Calculated properties

O1-NiO<sub>2</sub> / r²SCAN+U+rVV10 / K<sub>0</sub>: 84 GPa
CaMg6NiO8 in P4/mmm / r²SCAN+U / K<sub>0</sub>: 159 GPa
Ga3AsTe3 in Pmn21 / r²SCAN+rVV10 / K<sub>0</sub>: 41 GPa
Ti<sub>3</sub>TaNb in #12 / r²SCAN / K<sub>0</sub>: 130 GPa
C<sub>14</sub>H<sub>12</sub>BrClOS in #1 / r²SCAN+rVV10 / K<sub>0</sub>: 11 GPa
Y<sub>6</sub>RhZn in #139 / r²SCAN / K<sub>0</sub>: 54 GPa
O-Ti<sub>2</sub>NbAl / r²SCAN / K<sub>0</sub>: 134 GPa
K<sub>3</sub>Ir<sub>2</sub>O<sub>6</sub> in #148 / r²SCAN / K<sub>0</sub>: 59 GPa
La<sub>5</sub>Co<sub>2</sub>Ge in #140 / r²SCAN / K<sub>0</sub>: 46 GPa
β-LiGaO<sub>2</sub> / r²SCAN / K<sub>0</sub>: 95 GPa
TiWAs2 in Imm2 / r²SCAN / K<sub>0</sub>: 171 GPa
Sc<sub>3</sub>SiN<sub>2</sub> in #194 / r²SCAN / K<sub>0</sub>: 153 GPa
SrLa<sub>2</sub>AlO in #123 / r²SCAN+rVV10 / K<sub>0</sub>: 63 GPa
Sc2Au6In in C2/m / r²SCAN / K<sub>0</sub>: 123 GPa
Sc<sub>3</sub>Ir<sub>2</sub>PdAl<sub>3</sub> in #189 / r²SCAN / K<sub>0</sub>: 137 GPa
Na<sub>3</sub>NpO<sub>4</sub>(OH)<sub>2</sub> in #43 / r²SCAN / K<sub>0</sub>: 41 GPa
Ta<sub>3</sub>Sn in #123 / r²SCAN / K<sub>0</sub>: 189 GPa
VIr<sub>4</sub>Ga<sub>3</sub> in #139 / r²SCAN / K<sub>0</sub>: 253 GPa
La3NiGa in C2/m / r²SCAN / K<sub>0</sub>: 45 GPa
SrRh<sub>4</sub>Sb<sub>12</sub> in #204 / r²SCAN / K<sub>0</sub>: 92 GPa
Y<sub>2</sub>MgAu<sub>3</sub>Al<sub>4</sub> in #115 / r²SCAN / K<sub>0</sub>: 98 GPa
VO2 in P-1 / r²SCAN+U / K<sub>0</sub>: 95 GPa [expt.: VO2 (monoclinic M1, P21/c): bulk modulus 194 GPa (single crystal, 300 K, single-crystal XRD equation of state)]
C<sub>20</sub>H<sub>36</sub>NiS<sub>8</sub> in #2 / r²SCAN+rVV10 / K<sub>0</sub>: 10 GPa
BiMnIn<sub>2</sub>S<sub>6</sub> in #2 / r²SCAN / K<sub>0</sub>: 56 GPa